{"compound": "tavorite-type lithium nickel fluorosulfate", "method": "r2SCAN+U", "density [g/cm³]": 3.47, "energy above competing phases [meV/atom]": 1}
{"compound": "Na3Mn2O5", "space_group": "P-1", "method": "a learned potential, which relaxed it where DFT didn't", "volume, as a learned potential alone relaxes it [Å³ per atom]": 10.62, "formation energy, as a learned potential alone relaxes it [eV per atom]": -1.954, "energy above rivals, as a learned potential alone relaxes it [meV per atom]": 32}
{"compound": "Sc2WB6", "space_group": "P6/mmm", "method": "PBE", "magnetic moment [μB per atom]": 0.00}
{"compound": "Cu3TeS3Cl", "space_group": "R3m", "method": "r2SCAN+rVV10", "volume [Å³ per atom]": 19.6, "lab value": "volume 20.34 Å³/atom (293 K, diffraction)"}
{"compound": "KMo2AsTe", "space_group": "P-6m2", "method": "r2SCAN+rVV10", "volume [Å³ per atom]": 29.0}
{"compound": "SrB6O4N4", "space_group": "C2", "method": "r²SCAN", "magnetic moment [μB per atom]": 0.00}
{"compound": "boron oxide (B2O3)", "space_group": "I-42d", "method": "DD-r2SCANH", "calculated band gap [eV]": 11.90, "lab value": "B2O3 (phase not stated): band gap 9.0 eV"}
{"compound": "potassium vanadium trifluoride (KVF3)", "space_group": "R-3m", "method": "r2SCAN+U", "magnetic moment [μB per atom]": 0.00}
{"compound": "K4BaO3", "space_group": "I-4m2", "method": "HSE06", "volume [Å³ per atom]": 23.3}
{"compound": "Pd5Cu10Sn3", "space_group": "I4mm", "method": "PBEsol", "volume [Å³ per atom]": 14.1}
{"compound": "Li3Pt2Cu3Au4", "space_group": "P4/mmm", "method": "r²SCAN", "bulk modulus [GPa]": 127}
{"compound": "thallium fluoride (TlF)", "space_group": "Fm-3m", "system": "spin polarization neglected", "method": "r2SCAN+U", "density [g/cm³]": 8.60, "lab value": "TlF (orthorhombic, Pbcm): density 8.36 g/cm³"}
{"compound": "PbLa2ReO6", "space_group": "P-1", "method": "r²SCAN", "volume [Å³ per atom]": 17.0}
{"compound": "NaCoMn2O6", "space_group": "Cm", "method": "r2SCAN+U", "calculated least direct gap [eV]": 2.62}
{"compound": "PH4Cl3", "space_group": "P-1", "method": "r2SCAN+D4", "density [g/cm³]": 1.80}
{"compound": "thallium dilead pentabromide (TlPb2Br5)", "space_group": "I4/mcm", "method": "PBE", "volume [Å³ per atom]": 33.6}
{"compound": "Ra2PdUO6", "space_group": "I4/m", "method": "r2SCAN+rVV10", "volume [Å³ per atom]": 16.2}
{"compound": "NpPd2Ge2", "space_group": "I4/mmm", "method": "PBE", "density [g/cm³]": 10.56, "energy above competing phases [meV/atom]": -17, "cohesive energy [eV/atom]": 4.47, "states at Fermi level [per eV per atom]": 1.08}
{"compound": "Ba2AgSb", "space_group": "Fm-3m", "method": "HSEsol", "calculated band gap [eV]": 0.44}
{"compound": "Rb5Mn6F17", "space_group": "Immm", "method": "r2SCAN+U", "calculated least direct gap [eV]": 3.64}
{"compound": "LiMg5NiMnO8", "space_group": "Immm", "method": "r2SCAN+rVV10", "calculated least direct gap [eV]": 1.18}
{"compound": "protactinium diphosphide (PaP2)", "space_group": "P4/nmm", "method": "r²SCAN", "volume [Å³ per atom]": 19.6}
{"compound": "BaIrSi", "space_group": "P4/nmm", "method": "r2SCAN+rVV10", "volume [Å³ per atom]": 28.0}
{"compound": "K2NaAlAs2", "space_group": "Ibam", "method": "HSE06", "calculated least direct gap [eV]": 2.17}